[HSEsol] orthorhombic FeBaF4 (space group Cmc21): lattice constant a = 4.226 Å, lattice constant b = 14.851 Å, lattice constant c = 5.673 Å [lab value: a = 4.24, b = 14.873, c = 5.834 Å (diffraction, on the paper's own axes)]
[vdW-DF2] cubic Au3Ba4Ge20 (space group Pm-3n): lattice constant a = 11.416 Å [lab value: a = 10.799 Å (diffraction)]
[revTPSS] monoclinic YbKSiS4 (space group P21): lattice constant a = 6.402 Å, lattice constant b = 6.604 Å, lattice constant c = 8.652 Å, cell angle β = 107.16 degrees [lab value: a = 6.316, b = 6.557, c = 8.571 Å (single crystal, 298 K, single-crystal X-ray diffraction, on the paper's own axes)]
[optB88-vdW] tetragonal PbLi2GeS4 (space group I-42m): lattice constant a = 6.528 Å, lattice constant c = 7.924 Å [lab value: a = 6.522, c = 7.76 Å (tetragonal, 173 K)]
[B3LYP] hexagonal Sc3In (space group P63/mmc): lattice constant a = 6.422 Å, lattice constant c = 5.265 Å [lab value: a = 6.42, c = 5.18 Å (X-ray diffraction)]
[vdW-DF3-opt2] orthorhombic SrB4O7 (space group Pmn21): lattice constant a = 10.718 Å, lattice constant b = 4.432 Å, lattice constant c = 4.243 Å [lab value: a = 10.711, b = 4.427, c = 4.235 Å (diffraction, on the paper's own axes)]
[DFT-PBEsol] tetragonal MgCa2Si2O7 (space group P-421m): lattice constant a = 7.817 Å, lattice constant c = 4.977 Å [lab value: a = 7.843, c = 5.01 Å (melilite, 298 K, X-ray diffraction)]
[DFT-PBEsol] beta-RuP4 (space group P-1): lattice constant a = 4.697 Å, lattice constant b = 7.130 Å, cell angle β = 90.37 degrees, cell angle γ = 100.39 degrees [lab value: a = 4.713 Å (diffraction, on the paper's own axes)]
[r2SCAN+D4] beta-Ga2Se3 (space group Cc): lattice constant a = 6.682 Å, lattice constant b = 11.720 Å, lattice constant c = 6.661 Å, cell angle β = 108.72 degrees [lab value: a = 6.66 Å (diffraction structure determination, on the paper's own axes)]
[HSE06+D3] rhombohedral YbNaS2 (space group R-3m): lattice constant a = 3.860 Å, lattice constant c = 19.218 Å [lab value: a = 3.895, c = 19.831 Å (rhombohedral alpha-NaFeO2 delafossite, hexagonal setting, X-ray diffraction)]
[PBE0] beta-CdTeO3 (space group Pnma): lattice constant a = 7.564 Å, lattice constant b = 14.532 Å, lattice constant c = 11.117 Å [lab value: a = 7.458, b = 14.522, c = 11.046 Å (293 K, diffraction, on the paper's own axes)]
[HSE06+D3] rock-salt RbCl (space group Fm-3m): lattice constant a = 6.503 Å [lab value: a = 6.56 Å (NaCl type (B1))]
[LAK] monoclinic EuK2SiSe5 (space group P21/c): lattice constant a = 11.869 Å, lattice constant b = 9.967 Å, lattice constant c = 8.987 Å, cell angle β = 91.16 degrees
[revTPSS] C16 NiZr2 (space group I4/mcm): lattice constant a = 6.445 Å, lattice constant c = 5.165 Å [lab value: a = 6.483, c = 5.267 Å (CuAl2 (C16) type, 298 K)]
[PBE+U] CoS2 (space group Pa-3): lattice constant a = 5.618 Å [lab value: a = 5.535 Å (pyrite)]
[DFT (r2SCAN)] wurtzite-derived Zn2PN3: lattice constant a = 9.334 Å, lattice constant b = 5.454 Å, lattice constant c = 4.937 Å [lab value: a = 9.378, b = 5.477, c = 4.924 Å (powder X-ray diffraction, on the paper's own axes)]
[SCAN] orthorhombic InLaO3 (space group Pnma): lattice constant a = 5.929 Å, lattice constant b = 8.239 Å, lattice constant c = 5.724 Å [lab value: a = 5.933, b = 8.22, c = 5.712 Å (powder XRD, on the paper's own axes)]
[DFT-PBEsol] rutile MnF2: lattice constant a = 4.854 Å, lattice constant c = 3.273 Å [lab value: a = 4.873, c = 3.31 Å (tetragonal, distorted rutile)]
[SCAN] rutile ZnF2 (space group P42/mnm): lattice constant a = 4.697 Å, lattice constant c = 3.115 Å [lab value: a = 4.73, c = 3.146 Å (tetragonal)]
[r2SCANh] cubic Pd3Gd (space group Pm-3m): lattice constant a = 4.110 Å [lab value: a = 4.08 Å (diffraction)]
[hybrid DFT (HSE06)] minium (Pb3O4): lattice constant a = 8.944 Å, lattice constant c = 6.609 Å [lab value: a = 8.815, c = 6.563 Å (tetragonal)]
[revPBE+D3] rock salt AgCl (space group Fm-3m): lattice constant a = 5.505 Å [lab value: a = 5.55 Å (298 K)]
[r2SCAN0] skutterudite Os4LaSb12: lattice constant a = 9.284 Å [lab value: a = 9.303 Å (filled skutterudite)]
[BLYP] cubic TiRu2Ge (space group Fm-3m): lattice constant a = 6.170 Å [lab value: a = 6.034 Å (polycrystal, 300 K, powder X-ray diffraction)]
[DFT (r2SCAN)] cubic NiSc (space group Pm-3m): lattice constant a = 3.149 Å [lab value: a = 3.171 Å (polycrystal, X-ray diffraction)]
[r2SCAN-L] PtSe2 (space group P-3m1): lattice constant a = 3.737 Å, lattice constant c = 5.771 Å [lab value: a = 3.732, c = 5.072 Å (CdI2 type)]
[HSEsol] monoclinic VLaI5O16 (space group P21/c): lattice constant a = 7.376 Å, lattice constant b = 17.875 Å, lattice constant c = 12.527 Å, cell angle β = 124.15 degrees
[rVV10] cubic Cr2HgSe4 (space group Fd-3m): lattice constant a = 10.961 Å [lab value: a = 10.737 Å (cubic spinel, 300 K, X-ray diffraction)]
[PBE+D3] C15 Bi2Cs: lattice constant a = 9.678 Å [lab value: a = 9.746 Å (C15)]
[DFT (LDA)] IrS2 (space group Pnma): lattice constant a = 19.587 Å, lattice constant b = 3.558 Å, lattice constant c = 5.569 Å [lab value: a = 19.791, b = 3.567, c = 5.624 Å (diffraction, on the paper's own axes)]
[HSE06+D3] YAu3 (space group Pmmn): lattice constant a = 4.920 Å, lattice constant b = 6.042 Å, lattice constant c = 5.043 Å
[PBE+D3] corundum-type Nb2Mg4O9: lattice constant a = 5.168 Å, lattice constant c = 14.014 Å [lab value: a = 5.161, c = 14.028 Å (diffraction)]